Crystal	Symmetry	System	experiment	Method	Remark	Result
Fe3Mo	P6_3/mmc	-	-	r2SCAN meta-GGA	doubtful: it relaxed to a cell whose proportions differ from the given one's by over 8%	formation enthalpy 0.33 eV/atom
W2Nb5	R-3m	on the lattice of V5W2	-	r2SCAN meta-GGA	-	K0 443 GPa
ordered Sn0.5Si1.5GeC	P-4m2	-	-	RPA@r2SCAN	-	formation enthalpy 0.14 eV/atom
Sn4PdRhBa2	Amm2	+3% biaxial strain in the (100) plane	-	DFT (PBEsol)	doubtful: the k-mesh, or the interpolation on it, may be too coarse	density of states within about 0.2 eV of the Fermi energy 0.465 states/eV per atom
Fe8PtPdCo2	C2/m	-	-	DFT-LDA	-	density of states within about 0.4 eV of the Fermi energy 1.068 states/eV per atom; spin polarisation in the vicinity of the Fermi level -38.11 %; maximum spin magnetic moment on a single atom 2.608 Bohr magnetons
ordered In0.125Ga0.125Al0.75As	Cm	-	-	DFT (PBEsol)	-	electron band mass 0.11 m0
ordered InSb0.5As0.5	P-4m2	+0.5% uniaxial strain along [110]	-	r2SCAN meta-GGA	-	mean transverse normal strain -0.184 %
ZnBa2F6	I4/mmm	-	-	DD-RSH-CAM	-	computed bandgap energy 10.85 eV
Hf2SnS4Se2	P3m1	-	-	DFT-LDA	doubtful: the gap is so narrow that the bands may be inverted	directional harmonic mean hole mass ⟨1/mh*⟩⁻¹ 0.281 m0
Ba3As2Bi	P-62m	-	-	rMS-RPBEl	-	electron band mass 0.38 m0
BaCuO2	Cmmm	-	-	HSE12s	-	atomic volume 15.1 Å3/atom
ordered PbS0.25Te0.75	P4/mmm	+1% uniaxial strain along [001]	-	HSE06 hybrid DFT	-	computed bandgap energy 0.58 eV
Zn6TiY5	Immm	-	-	HSE06 hybrid DFT	-	computed bandgap energy 0.00 eV
C16H4Cl4N4	P-1	at 2 GPa	-	DSH	-	computed bandgap energy 2.89 eV
C8H28F6N2O4V2	P-1	-	-	optB88-vdW	-	maximum spin magnetic moment on a single atom 0.991 Bohr magnetons
Rb4Te3Se	Pm	-3% biaxial strain in the (001) plane	-	PET-OMAD-S+D3(BJ) (machine-learned potential)	-	atomic volume 32.0 Å3/atom
1T-titanium(IV) selenide	-	-	-	DFT-LDA	doubtful: it includes the strain energy of another functional's geometry	relative energy vs. the R-3m polymorph -9.63 meV atom⁻¹
AgCu2MnSe4	Ama2	-	-	DFT (PBEsol)	-	formation enthalpy -0.14 eV/atom
ZnNiCo2Sc4	R-3m	-	-	HSE06 hybrid DFT	-	density of states within about 0.2 eV of the Fermi energy 0.522 states/eV per atom; GH 53.24 GPa; VRH Young's modulus 137.9 GPa; C11 187.6 GPa; C12 79.71 GPa; C13 69.68 GPa
C2H8FN4O4P	Cc	-2.4% uniaxial strain along [001]	C2H8FN4O4P (Cc): a = 6.657, b = 6.995, c = 16.288 Å (single crystal, 119.8 K, single-crystal X-ray diffraction, on the paper's own axes)	HSE06+D3	-	unit cell dimension a 6.582 Å; unit-cell edge length b 7.021 Å; c-axis lattice parameter 15.92 Å; calculated density 1.841 g cm⁻³; mean nearest-neighbour distance 1.151 Å; smallest first-neighbour distance of phosphorus 1.482 Å
ordered AlP0.5As0.5	R-3m	on the lattice of Ga2PAs	-	DFT (PBEsol)	-	GH 37.25 GPa; VRH Young's modulus 97.25 GPa; C11 139.7 GPa; C12 55.87 GPa; C13 47.29 GPa
ordered MgTe0.2Se0.8	Immm	-1% biaxial strain in the (100) plane	-	r2SCAN meta-GGA	doubtful	electron band mass 0.28 m0
Ga4NiGdGe2	R-3m	-	-	MACE-MPA-0 (machine-learned potential)	-	K0 68 GPa
ordered Hf0.75Zr0.25O2	P-4m2	-1% biaxial strain in the (001) plane	-	GLLB-SC	-	electron band mass 1.15 m0